First-principles data

Task: estimate the r2SCAN result for the (100) surface of RbGeB3O7 in Pna21.
Answer: surface energy 0.57 J/m2

Task: estimate the HSE06 result for GeO$_{5}$Sc$_{2}$ in P2$_{1}$/c, #14.
Answer: computed least direct gap 5.88 eV and computed band gap with spin-orbit coupling 5.84 eV

Q: What does r²SCAN+rVV10 give for Rb2HgSnSe4 in I-42m?
A: The formation energy is -0.89 eV/atom.

Q: What does HSE06+D3 give for ordered Cd$_{0.25}$Zn$_{0.75}$S in I-42m, #121?
A: The computed band gap is 3.04 eV.
Experimentally, Cd0.25Zn0.75S (alloy, P63mc) has a band gap of 3.2 eV (film, optical absorption).